Computed values

Nb4TiSi2Sb (C2/m, monoclinic); DFT (r2SCAN); atomic volume: 17.0 Å³/atom
ZrCoGa2 (I4mm); DFT (r2SCAN); atomic volume: 15.1 Å³/atom
perovskite TiGdO3; r²SCAN+U; atomic volume: 11.9 Å³/atom
Na3LiC4O8 (P1, triclinic); r²SCAN+rVV10; atomic volume: 10.8 Å³/atom
LiLuC2N4 (Pbcn, orthorhombic); r²SCAN+rVV10; atomic volume: 12.2 Å³/atom
WSi2O6 (C2/c, monoclinic); r²SCAN+U; atomic volume: 12.6 Å³/atom
wurtzite zinc selenide (P63mc, hexagonal); r²SCAN+rVV10; atomic volume: 22.4 Å³/atom [observed: volume 22.39 Å³/atom (diffraction)]
Zn8Ni2Li3 (I-43m, cubic); DFT (r2SCAN); atomic volume: 13.2 Å³/atom
Be4SeS3 (P63mc, hexagonal); hybrid DFT (HSE06); atomic volume: 15.0 Å³/atom
HfRbAsS (R3m, rhombohedral); r²SCANh; atomic volume: 25.6 Å³/atom
Al9La2 (Cmcm, orthorhombic); DFT (r2SCAN); atomic volume: 20.8 Å³/atom
Pt2Sr3 (R-3, rhombohedral); DFT (r2SCAN); atomic volume: 29.8 Å³/atom
Th2La2NaB (P-3m1, trigonal); DFT (r2SCAN); atomic volume: 31.8 Å³/atom
LiLa6Cu5Bi8 (I-4); r²SCAN+rVV10; atomic volume: 25.4 Å³/atom
Au15Cu21Cs4 (P-3m1, trigonal); r²SCAN+rVV10; atomic volume: 23.6 Å³/atom
Be3BN3 (R3m, rhombohedral); DFT (r2SCAN); atomic volume: 6.5 Å³/atom
Mo5FeY18O36 (P-3, trigonal); r²SCAN+U; atomic volume: 14.1 Å³/atom
TaTiC (F-43m, cubic); DFT (r2SCAN); atomic volume: 13.5 Å³/atom
Ru3Zr2Si (P63/mmc, hexagonal); DFT-PBEsol; atomic volume: 15.6 Å³/atom
Mn2LiSi2Te6 (P-31c, trigonal); DFT (r2SCAN); atomic volume: 27.1 Å³/atom
Hf2ScN (R3m, rhombohedral); DFT (r2SCAN); atomic volume: 16.9 Å³/atom
V3Ni2CuSr2O12 (C2/c, monoclinic); r²SCAN+U; atomic volume: 12.6 Å³/atom
barium aluminum tantalate (Ba2AlTaO6) (Fm-3m, cubic); HSEsol; atomic volume: 12.3 Å³/atom
VCr2GaO6 (C2/c, monoclinic); hybrid DFT (HSE06); atomic volume: 9.8 Å³/atom